{"formula": "AlGa₅P₆", "sg": "C222", "xc": "GGA-PBEsol", "volume [Å³/atom]": 20.2}
{"formula": "Lu₂B", "sg": "Fm-3m", "xc": "HSE03", "remark": "without LO-TO splitting", "highest zone-center phonon [cm-1]": 365}
{"formula": "ZnO", "sg": "F-43m", "case": "+1.2% uniaxial strain along [001]", "xc": "Tersoff (force field)", "volume [Å³/atom]": 11.8, "experiment": "unstrained ZnO (P63mc): volume = 11.90 Å³/atom (293 K, diffraction)"}
{"formula": "Na3As-type Li₃P", "case": "P = 12 GPa", "xc": "GW (G₀W₀@PBEsol)", "theoretical smallest direct gap [eV]": 2.812}
{"formula": "La₄O₄BrClI₂", "sg": "I4mm", "xc": "r²SCAN", "remark": "doubtful: it relaxed to a cell whose proportions differ from the given one's by over 8%", "volume [Å³/atom]": 24.2}
{"formula": "Ca₃PCl₃ perovskite", "xc": "GGA-PBEsol", "bulk modulus [GPa]": 44}
{"formula": "NiCdC₂O₆", "sg": "R-3", "xc": "r²SCAN", "formation energy [eV/atom]": -1.48}
{"formula": "Hf3N4", "sg": "C2/m", "case": "-1.5% biaxial strain in the (001) plane", "xc": "vdW-DF2", "volume [Å³/atom]": 13.6, "experiment": "unstrained Hf3N4 (I-43d): volume = 10.75 Å³/atom (diffraction)"}
{"formula": "CuFrS", "sg": "Cmcm", "xc": "rMS-RPBEl", "volume [Å³/atom]": 38.0}
{"formula": "OsHBr₆", "sg": "C2/m", "xc": "r2SCAN+SOC", "largest spin moment on one atom [μB]": 1.743, "largest orbital moment on one atom, in size [μB]": 0.024}
{"formula": "BaAg2HfSe4", "sg": "I222", "xc": "r²SCAN", "hole mass (harmonic mean over directions) [m_e]": 0.366, "shear modulus (Hill average) [GPa]": 11.04, "Young's modulus (Hill average) [GPa]": 29.76, "Poisson's ratio (Hill average)": 0.348, "longitudinal speed of sound in a polycrystal [km/s]": 2.767, "transverse speed of sound in a polycrystal [km/s]": 1.337}
{"formula": "Cu2ZrSTe2", "sg": "C2/m", "xc": "HSE", "theoretical band gap [eV]": 0.82}
{"formula": "MoCr8", "sg": "I4/mmm", "xc": "GGA-PBEsol", "bulk modulus [GPa]": 278}
{"formula": "Zn₂AgLi", "sg": "Fm-3m", "xc": "DFT-LDA", "density of states within about 0.2 eV of the Fermi level [states/eV per atom]": 0.260, "mean Fermi velocity [10⁵ m/s]": 12.34}
{"formula": "CdCa₃F₈", "sg": "Pm-3m", "xc": "r²SCAN", "volume [Å³/atom]": 13.4}
{"formula": "LiC₂O₂", "sg": "C2/m", "case": "biaxial ε_∥ = +2%, (010) plane", "xc": "mBEEF", "energy relative to the unstrained cell [meV/atom]": 1.607, "mean in-plane stress, positive in tension [GPa]": 2.128}
{"formula": "Au3Ag3Al2", "sg": "P-62m", "xc": "PET-OMAD-S (machine-learned potential)", "bulk modulus [GPa]": 123}
{"formula": "Bi₂LiLa", "sg": "P4/nmm", "xc": "PET-OMat-S (machine-learned potential)", "lowest optical phonon at the zone centre (negative if imaginary) [cm⁻¹]": 45.74}
{"formula": "Sr₃SSe₂", "sg": "Immm", "xc": "GGA-PBEsol", "formation energy [eV/atom]": -2.12}
{"formula": "CrN₂", "sg": "P-6m2", "xc": "PET-OMat-S+D3(BJ) (machine-learned potential)", "formation energy [eV/atom]": -0.46}
{"formula": "ZnCd₃S₃Te", "sg": "Pm", "xc": "r²SCAN", "lowest optical phonon at the zone centre (negative if imaginary) [cm⁻¹]": 41.99}
{"formula": "Cs2CaZn2Se3S", "sg": "Cm", "case": "on the lattice of Cs2SrZn2Se3S", "xc": "PBEsol+D3(BJ)", "theoretical smallest direct gap [eV]": 1.759}
{"formula": "GaInB₂P₃Sb", "sg": "Cm", "xc": "HSEsol", "density of states within about 0.2 eV of the Fermi level [states/eV per atom]": 0.067}
{"formula": "MgHgS2", "sg": "Pmn21", "xc": "TPSS", "electron effective mass [m_e]": 0.20}
{"formula": "Li₄Si₂SeS₅", "sg": "P1", "xc": "r²SCAN", "highest zone-centre vibration of the computed cell [cm⁻¹]": 592.5, "energy of mixing from Li2SiSe3 and Li2SiS3 in the Cc structure [meV/atom]": -3.668}
{"formula": "NbAg₃Se₂Te₂", "sg": "Cmm2", "xc": "GGA-PBEsol", "volume [Å³/atom]": 29.5}
{"formula": "HfAs", "sg": "P4/nmm", "xc": "AM05", "density of states within about 0.2 eV of the Fermi level [states/eV per atom]": 0.410, "mean Fermi velocity [10⁵ m/s]": 6.552}
{"formula": "Ag₃LiI₄", "sg": "I-42m", "xc": "GFN1-xTB (tight binding)", "remark": "without LO-TO splitting", "highest zone-center phonon [cm-1]": 352}
{"formula": "La3Zn2Si", "sg": "P4/mmm", "xc": "r²SCAN", "density [g/cm³]": 6.069, "mean distance to the nearest neighbour [Å]": 3.200, "lattice constant a [Å]": 3.718, "lattice constant c [Å]": 11.39, "mean distance from the Si site to its 8 nearest neighbours [Å]": 3.214}
{"formula": "Al₃Ga₂As₅", "sg": "I-4m2", "xc": "PET-OMat-S+D3(BJ) (machine-learned potential)", "formation energy [eV/atom]": -0.36}
{"formula": "In₃Zr₂HfMg₆", "sg": "C2/m", "xc": "HSE", "density of states within about 0.4 eV of the Fermi level [states/eV per atom]": 0.368, "energy of mixing from Mg2HfIn and Mg2ZrIn in the P4/mmm structure [meV/atom]": -0.274}
{"formula": "VNbCSn", "sg": "P-3m1", "xc": "PET-MAD-S 1.6 (machine-learned potential)", "shear modulus (Hill average) [GPa]": 73.93, "Young's modulus (Hill average) [GPa]": 190.3, "elastic constant C11 [GPa]": 230.6, "elastic constant C12 [GPa]": 95.97, "elastic constant C13 [GPa]": 106.9, "elastic constant C33 [GPa]": 267.4}